Tl [P63/mmc] / DFT (PBEsol) / volume 28.7 Å³/atom; vs experimental value: volume = 28.57 Å³/atom (297 K, diffraction)
Ta6AgAl [Pm-3, No. 200], (001) plane strained biaxially by +0.75% / EAM (force field) / volume 18.9 Å³/atom